Calculated properties

DFT (r2SCAN) gives Ba7MgMn4Fe4O24 (Cm) a formation energy per atom of -2.28 eV/atom.

hybrid DFT (HSE06) predicts that defect chalcopyrite HgIn2Se4 has a calculated E_g (direct) of 1.45 eV. Measurements on it find a band gap of 1.58 eV (experimental column of Table 2).

DFT (r2SCAN) gives interstitial He in FeCo2B (Pnma) a He–host binding energy for a single guest atom of -4.65 eV, a relaxation volume Ω_rel of an interstitial helium atom of 8.1 Å^3 and a net cell magnetic moment change ΔM for one added He atom of 0.15 μB.

G₀W₀@r2SCAN gives PbMgF6 (R-3) a quasi-particle gap from single-shot GW of 7.40 eV.